Volume, by material and method

Na2ZrF6 (P21/c)
- calculated, PBE0: 13.58 Å³/atom
- calculated, r²SCAN: 13.15 Å³/atom
- lab: 13.34 Å³/atom (diffraction)

Ba3AlSe4Cl (Pnma)
- calculated, r2SCAN+rVV10: 30.34 Å³/atom
- lab: 30.34 Å³/atom (296 K, diffraction)

CdI2-type MgI2
- calculated, PBEsol: 34.59 Å³/atom
- calculated, HSE06: 38.32 Å³/atom
- calculated, PBE0: 38.83 Å³/atom
- calculated, r²SCAN: 36.26 Å³/atom
- calculated, PBE: 40.08 Å³/atom
- lab: 34.18 Å³/atom (150 K, diffraction)

YbPd (Pm-3m)
- calculated, r²SCAN: 20.81 Å³/atom
- calculated, r2SCAN+rVV10: 20.39 Å³/atom
- lab: 20.35 Å³/atom (diffraction)
- lab: 20.48 Å³/atom (diffraction)

Rb2WBr6 (Fm-3m)
- calculated, HSE06: 33.37 Å³/atom
- calculated, PBE: 34.31 Å³/atom
- calculated, r²SCAN: 32.24 Å³/atom
- calculated, rev-vdW-DF2: 30.91 Å³/atom
- calculated, PBEsol: 30.74 Å³/atom
- lab: 32.06 Å³/atom (diffraction)

Cs2VO(P2O7) (Pnma)
- calculated, r2SCAN+U: 17.87 Å³/atom
- lab: 17.62 Å³/atom (diffraction)

SrMo6S8 (R-3)
- calculated, r²SCAN: 19.41 Å³/atom
- calculated, PBE: 19.28 Å³/atom
- calculated, PBEsol: 18.27 Å³/atom
- calculated, MACE-MPA-0 (machine-learned potential): 19.16 Å³/atom
- lab: 18.84 Å³/atom (diffraction)
- lab: 18.81 Å³/atom (diffraction)

SrCr10O15 (Cmce)
- calculated, r²SCAN: 10.36 Å³/atom
- calculated, r2SCAN+U: 10.48 Å³/atom
- lab: 10.18 Å³/atom (diffraction)